Calculated properties

r²SCAN predicts that SrBi2O6 in P-31m ((10-10) plane strained biaxially by +3%) (remark: without LO-TO splitting) has a top optical phonon of 563 cm-1. PBEsol predicts that Mg3BN3 in P4/mmm (remark: without LO-TO splitting) has a top optical phonon of 1741 cm-1. rVV10 gives Bi2OS2 in P4/nmm (remark: without LO-TO splitting) a top optical phonon of 446 cm-1. PBEsol predicts that TaAlRu3 in Cmcm (remark: without LO-TO splitting) has a top optical phonon of 338 cm-1. SevenNet-0 (machine-learned potential) gives Ti4CuAg in Cmmm (remark: without LO-TO splitting) a top optical phonon of 237 cm-1. CHGNet 0.3.0 (machine-learned potential) predicts that Ti2CuPd5 in I4/mmm (-1.2% biaxial strain in the (001) plane) (remark: without LO-TO splitting) has a top optical phonon of 188 cm-1. WC gives Cs3Li3P2 in R-3m (remark: without LO-TO splitting) a top optical phonon of 525 cm-1. HSE06 gives SrCuF4 in I4/mcm (remark: without LO-TO splitting) a top optical phonon of 493 cm-1. r²SCAN predicts that Ga2PN in P4/mmm ((001) plane strained biaxially by -1.2%) (remark: without LO-TO splitting) has a top optical phonon of 377 cm-1. PBEsol predicts that CsTlO2 in R-3m (remark: without LO-TO splitting) has a top optical phonon of 399 cm-1. SevenNet-l3i5 (machine-learned potential) gives HfAuZn2 in F-43m (remark: without LO-TO splitting) a top optical phonon of 135 cm-1. LDA gives Co2NiAl in P4/mmm (at 12 GPa) (remark: without LO-TO splitting) a top optical phonon of 404 cm-1. PET-OMat-S (machine-learned potential) predicts that CuAl in Pm-3m ((001) plane strained biaxially by +2.4%) (remark: without LO-TO splitting) has a top optical phonon of 246 cm-1. MACE-MPA-0 (machine-learned potential) predicts that PtBiTe in Pmn21 (on the lattice of PtSbTe) (remark: without LO-TO splitting) has a top optical phonon of 170 cm-1. PET-OMAD-S+D3(BJ) (machine-learned potential) gives Sn3S2Se4 in P-3m1 (remark: doubtful: it relaxed to a cell whose proportions differ from the given one's by over 8%; without LO-TO splitting) a top optical phonon of 315 cm-1. r²SCAN gives CoNiCuSn2 in P3m1 ((11-20) biaxial strain, ε_∥ = +2%, ε_⊥ = 0) (remark: without LO-TO splitting) a top optical phonon of 253 cm-1. PET-OMAD-S (machine-learned potential) predicts that In2AlNSb2 in I-4m2 (remark: without LO-TO splitting) has a top optical phonon of 378 cm-1. r²SCAN gives RbCdCl3 in P63/mmc (+0.75% biaxial strain in the (10-10) plane) (remark: without LO-TO splitting) a top optical phonon of 259 cm-1. HSE06 gives Cd3Zn2Se4Te in Cm (at 4 GPa) (remark: without LO-TO splitting) a top optical phonon of 236 cm-1. PBEsol predicts that SrZrO2Te in P4mm (remark: without LO-TO splitting) has a top optical phonon of 447 cm-1. PBEsol predicts that SrNiAuZn in R3m (remark: without LO-TO splitting) has a top optical phonon of 220 cm-1. PBEsol gives Cs2MgH4 in I4/mmm ((100) plane strained biaxially by -2.4%) (remark: without LO-TO splitting) a top optical phonon of 1077 cm-1. MACE-MPA-0 (machine-learned potential) predicts that Ga7PAs6 in I-4m2 (using the Ga7PSb6 cell parameters) (remark: without LO-TO splitting) has a top optical phonon of 262 cm-1. HISS predicts that Y2ZnIn in P4/mmm (uniaxially strained by +2.4% along [001], zero transverse strain) (remark: without LO-TO splitting) has a top optical phonon of 151 cm-1. PBEsol gives LiCuGa2Se4 in I-42m (under uniaxial strain of -0.5% in the [100] direction) (remark: without LO-TO splitting) a top optical phonon of 387 cm-1. PBEsol gives ScInSnAl in Pmmm (remark: without LO-TO splitting) a top optical phonon of 228 cm-1. vdW-DF3-opt1 predicts that half-Heusler TaPtGa (remark: without LO-TO splitting) has a top optical phonon of 199 cm-1. r²SCAN predicts that epsilon-FeSi (remark: without LO-TO splitting) has a top optical phonon of 489 cm-1. In experiments on FeSi (P213), the highest zone-centre phonon is 436 cm⁻¹ (cubic B20, Raman scattering). PBEsol gives La2IrRh in Fm-3m (remark: without LO-TO splitting) a top optical phonon of 117 cm-1. PBEsol gives Hf3ZrCN3 in Pm-3m ((110) plane strained biaxially by +1.6%) (remark: without LO-TO splitting) a top optical phonon of 571 cm-1. SevenNet-l3i5 (machine-learned potential) gives SnGeSi in P3m1 (remark: without LO-TO splitting) a top optical phonon of 399 cm-1. PBEsol gives LuZrGe in P4/nmm (remark: without LO-TO splitting) a top optical phonon of 249 cm-1.